Computed values

formula, symmetry, system, theory, remark, result, measured
In₂Co₂Pd₃, C2/m, under biaxial strain of +1.5% in the (100) plane, DFT (PBEsol), -, V/N 15.0 Å³ per atom, -
CS₂, P4₂/mnm, "under biaxial strain of +2.25% in the (001) plane, other dimensions fixed", PET-OMAD-S+D3(BJ) (machine-learned potential), doubtful: it relaxed to a cell whose proportions differ from the given one's by over 8%, E_strained − E_unstrained 1.493 meV per atom; direction-averaged in-plane stress σip (positive for tension) 0.342 GPa, -
Cu₃Au₅, P4/mmm, -, HSEsol, -, calculated band gap Eg 0.00 eV, -
Ag2FeGeSe4, Pmn21, -, hybrid DFT (HSE06), not the ground state, average electron effective mass 0.13 m₀, -
WV₄, R3̄m, -, DFT (r2SCAN), -, V/N 13.8 Å³ per atom, -
Mo₂Ti₂C₃, R3̄m, same cell size and shape as Zr₂Mo₂C₃, DFT (r2SCAN), -, N(E) within ~0.2 eV of EF 0.552 states/eV per atom, -
GaAu₂Mg₂, P4/mbm, -, rev-vdW-DF2, doubtful: it includes the strain energy of another functional's geometry, formation energy per atom -0.44 eV/atom, -
PbTiSr₂O₆, R3̄, -, GW (G₀W₀@r2SCAN), -, calculated band gap Eg 3.22 eV, -
4H-Ge, -, strained +3% in shear between [0001] and [112̄0], DFT (r2SCAN), without LO-TO splitting, highest optical phonon frequency at Γ 297 1/cm, "unstrained Ge (diamond type, Fd-3m): highest zone-centre phonon = 301 cm⁻¹ (Raman scattering)"
Bi₄Ni₃PdZr₃, Pm, -, DFT (PBEsol), -, N(E) within ~0.4 eV of EF 0.540 states/eV per atom, -
ordered CdGe₀.₅Si₀.₅N₂, I4̄2m, under biaxial strain of +1.5% in the (001) plane, DFT (r2SCAN), -, calculated lowest direct band-gap energy E_dir 0.930 eV, -
Bi₂Ga₂Au₅Pd, P3m1, -, DFT (PBEsol), doubtful, crystal density 13.08 g cm⁻³; average nearest-neighbor distance 2.741 Å; unit-cell edge length a 4.522 Å; c lattice constant 11.82 Å; average Pd-site bond length (7 nearest neighbors) 2.780 Å, -
CdAl₇Ir₂Sr₂, P2/m, -, DFT (r2SCAN), -, average Sr-site bond length (13 nearest neighbors) 3.398 Å, -
Ruddlesden-Popper TiSr₂O₄, I4/mmm, -, GW (G₀W₀@PBEsol), -, calculated band gap Eg 3.93 eV, "optical gap = 3.46 eV (from a Tauc plot for an indirect gap, at an unstated temperature, by diffuse reflectance, on a powder)"
C₆H₁₂N₂O₈, P1̄, pressure: 4 GPa, r2SCAN+D3(BJ), -, V/N 7.4 Å³ per atom, "C6H12N2O8 (P-1) at ambient pressure: volume = 8.99 Å³/atom (120 K, diffraction)"
Hf₅C₄O, R3̄m, -, DFT (PBEsol), -, formation energy per atom -1.34 eV/atom, -
WSTe, P3m1, -, BEEF-vdW, -, calculated band gap Eg 0.00 eV, -
VMoSSe₃, P3m1, -, TM, doubtful: it includes the strain energy of another functional's geometry, formation energy per atom -0.67 eV/atom, -
IrCsF₆, R3̄m, -, hybrid DFT (HSE06), -, magnetic moment per atom 0.25 μB/atom, -
PdGe3, Pmmn, -, DFT (r2SCAN), -, formation energy per atom 0.09 eV/atom, -
Ga₃Ru₇, C2/m, -, HSE12s, -, N(E) within ~0.2 eV of EF 0.424 states/eV per atom, -
InNi₂Ti₂, P4/mbm, -, MACE-MPA-0 (machine-learned potential), -, G_VRH 46.78 GPa; aggregate Young's modulus Y (VRH) 124.2 GPa; C11 170.2 GPa; C12 86.22 GPa; C13 95.99 GPa; C33 182.3 GPa, -
Ag2Cd2InGa, Pm, -, DFT (r2SCAN), -, N(E) within ~0.2 eV of EF 0.293 states/eV per atom, -
CsIBr₆, R3̄, -, HSE06+BSE, -, exciton binding energy (lowest direct state) 1.378 eV; lowest optically allowed excitonic transition energy 1.934 eV, -